formula  symmetry  case  theory  remark  result  expt.
Mg2Cd2HgSe5  R3m  -  DFT (PBEsol)  -  calculated density 5.235 g/cm³; mean nearest-neighbor separation 2.605 Å; a-axis length 4.280 Å; cell length c 52.12 Å; mean Se-site bond distance (CN = 4) 2.617 Å  -
GeSc2SeTe3  Imm2  +1.5% uniaxial strain parallel to [010]  DFT-LDA  -  longest Ge–X distance (X = first-shell neighbor) 3.051 Å; average transverse strain -0.155 %  -
Ga2PN  P-4m2  -  LAK  -  theoretical minimum direct band gap 0.295 eV  -
GeSiP2Cl2  Pmm2  -  DFT-LDA  -  D(E) averaged from about 0.2 eV below to about 0.2 eV above EF 0.355 states/eV per atom  -
ZnSnO2  P4mm  -  DFT-LDA  -  hole effective mass (harmonic mean over directions) 1.243 m0  -
TaPbSe2  P-6m2  -  r2SCAN meta-GGA  -  atomic volume 24.5 A^3/atom  volume 23.96 Å³/atom (diffraction)
Cr3Nb2WN6  Cmmm  -  PET-OMat-S (machine-learned potential)  without LO-TO splitting  highest-frequency Γ mode without LO–TO splitting 602 1/cm  -
rocksalt zirconium mononitride  Fm-3m  +0.75% uniaxial strain parallel to [001]  PET-OMAD-S (machine-learned potential)  without LO-TO splitting  highest-frequency Γ mode without LO–TO splitting 501 1/cm  -
Ti2PtNiSi4  Pm  -0.5% biaxial strain in the (010) plane  PW91  -  D(E) averaged from about 0.2 eV below to about 0.2 eV above EF 0.602 states/eV per atom  -
WMoS2Se2  P-6m2  -1.5% isotropic strain within the (0001) plane  PBE+D3(BJ)  without LO-TO splitting  highest-frequency Γ mode without LO–TO splitting 463 1/cm  -
CsLiTeO4  I-4  -  PET-MAD-S 1.6 (machine-learned potential)  -  C44 7.21 GPa  -
beta-silicon nitride  -  +1.6% uniaxial strain parallel to [0001]  HSE06@PBE  -  theoretical minimum direct band gap 5.726 eV  unstrained Si3N4 (γ, spinel, Fd-3m): band gap 5.05 eV (direct)
ZrMoC2  R-3m  -  optB88-vdW  -  atomic volume 11.6 A^3/atom  -
Li2TaNbO6  P4/m  -  RPBE  -  theoretical band gap Eg 2.07 eV  -
beta-tin  -  +1% isotropic strain within the (001) plane  DFT (PBEsol)  -  atomic volume 27.2 A^3/atom  unstrained Sn (I41/amd): volume 27.05 Å³/atom (diffraction)
WRuS4  P21/c  at 5 GPa  DFT (PBE)  -  D(E) averaged from about 0.4 eV below to about 0.4 eV above EF 0.622 states/eV per atom  -
BaSO3  P21/m  on the lattice of PbSO3  DFT (PBEsol)  -  lowest zone-center optical phonon frequency (negative if imaginary) 71.43 1/cm; average high-frequency dielectric constant 3.414; orientationally averaged refractive index in the long-wavelength limit 1.848  -
NaInO2 (sodium indate)  R-3m  +2.4% isotropic strain within the (0001) plane  DFT (PBE)  -  strain energy Es 10.89 meV per atom; mean in-plane stress (negative in compression) 5.593 GPa  -
tetragonal SrC2  I4/mmm  -  HSE06@PBE  -  theoretical minimum direct band gap 3.676 eV  -
Mg6CdS7  R-3m  fixed Mg6ZnS7 cell  DFT (PBE)  -  mean nearest-neighbor separation 2.595 Å; mean Cd-site bond distance (CN = 6) 2.690 Å  -
GaAlAs2  Pmn21  -  DFT (PBE)  -  atomic volume 23.6 A^3/atom  -
zincblende SiGe  -  -  Tersoff (force field)  -  Voigt–Reuss–Hill shear modulus 56.96 GPa; E_VRH 140.1 GPa; ΔE (vs. Pmc21 phase) 1.98 meV per atom  -
anti-Ruddlesden-Popper Ba4Sb2O  I4/mmm  -  DFT (PBEsol)  -  hole effective mass (harmonic mean over directions) 0.207 m0  -
GeSi11  Pmm2  -  DFT-LDA  -  atomic volume 20.0 A^3/atom  -